SevenNet-l3i5 (machine-learned potential) run on Hf3MoSe6 (R-3) finished: formation energy = -1.09 eV/atom
DFT-HSE06 run on AgLaO (P4/nmm) (remark: doubtful: it includes the strain energy of another functional's geometry) finished: formation energy = -2.09 eV/atom
PET-OMAD-S (machine-learned potential) run on Zn2CdSeTe2 (P3m1) finished: formation energy = -0.42 eV/atom
DFT (LDA) run on K2MnCl4Br2 (I4/mmm) (remark: doubtful: it includes the strain energy of another functional's geometry) finished: formation energy = -1.52 eV/atom
PET-OMAD-S (machine-learned potential) run on WNb4Se10 (R3m) (remark: doubtful: it includes the strain energy of another functional's geometry) finished: formation energy = -0.82 eV/atom
DFT-PBEsol run on Ti2V2O7 (Fd-3m) finished: formation energy = -2.51 eV/atom
DFT (LDA) run on PtCoMnMg (F-43m) finished: formation energy = -0.13 eV/atom
MS1 run on Zr2HfGe2 (P3m1) (remark: doubtful: it includes the strain energy of another functional's geometry) finished: formation energy = -0.27 eV/atom
DFT-PBEsol run on GaFeInF6 (C2) finished: formation energy = -2.13 eV/atom
MACE-MPA-0 (machine-learned potential) run on NaAg3HfTe4 (P-43m) finished: formation energy = -0.51 eV/atom
DFT-PBEsol run on NbHf2Ge2 (P4/mbm) finished: formation energy = -0.75 eV/atom
WC run on Sn5PbTe6 (C2/m) finished: formation energy = -0.34 eV/atom
RPA@r²SCAN run on SnMn2ZnO6 (R3), spins ferromagnetic finished: formation energy = -1.87 eV/atom
r²SCAN+rVV10 run on NbWMoS6 (P3m1) finished: formation energy = -1.10 eV/atom
optB88-vdW run on zeta-dimanganese nitride (Pbcn) (remark: doubtful: it includes the strain energy of another functional's geometry) finished: formation energy = -0.39 eV/atom
MS0 run on Hg3Sn3Se2Te4 (C2/m), C2/m order with 33% unlike pairs (remark: doubtful: it includes the strain energy of another functional's geometry) finished: formation energy = -0.18 eV/atom
PET-MAD-S 1.6 (machine-learned potential) run on SnPb4S3Te2 (R3m) (remark: doubtful: it includes the strain energy of another functional's geometry) finished: formation energy = -0.55 eV/atom
rVV10 run on Sn2Y (Cmcm) (remark: doubtful: it includes the strain energy of another functional's geometry) finished: formation energy = -0.56 eV/atom [measured: formation enthalpy = -0.6721 eV/atom (direct isoperibol calorimetry)]
DFT-r2SCAN run on Ti2N2Se (P-3m1) finished: formation energy = -1.51 eV/atom
DFT-r2SCAN run on sodium lanthanum titanate (P4/mmm) finished: formation energy = -3.38 eV/atom
DFT-PBEsol run on Pb4CdS5 (I4/mmm) finished: formation energy = -0.53 eV/atom
HSE06+D3(BJ) run on TaPtSe4 (C2/c) (remark: doubtful: it includes the strain energy of another functional's geometry) finished: formation energy = -0.52 eV/atom
HSE06+D3(BJ) run on Pt2VSe3Te3 (P3m1) (remark: doubtful: it includes the strain energy of another functional's geometry) finished: formation energy = -0.54 eV/atom
MACE-MPA-0 (machine-learned potential) run on Pd4Rh5 (I4/mmm) finished: formation energy = 0.08 eV/atom
DFT-PBEsol run on Ga4BNAs4 (Imm2) finished: formation energy = 0.04 eV/atom
optB88-vdW run on Y4IrSe3 (Cmmm) (remark: doubtful: it includes the strain energy of another functional's geometry) finished: formation energy = -1.70 eV/atom
DFT-PBEsol run on hafnium tin carbide MAX phase (P63/mmc) finished: formation energy = -0.86 eV/atom
DFT-r2SCAN run on Sc2MnAg (P4/mmm) (remark: doubtful: it includes the strain energy of another functional's geometry) finished: formation energy = -0.09 eV/atom
DFT-PBEsol run on CaGe4O9 (C2) finished: formation energy = -2.00 eV/atom
DFT (LDA) run on NaBiTi2O6 (C2/m) (remark: doubtful: it includes the strain energy of another functional's geometry) finished: formation energy = -2.71 eV/atom
DFT (LDA) run on ordered Hf3Al0.5Ga0.5 (P-6m2) (remark: doubtful: it includes the strain energy of another functional's geometry) finished: formation energy = -0.24 eV/atom
DFT-HSE06 run on HfTi3P2 (I4mm) finished: formation energy = -1.18 eV/atom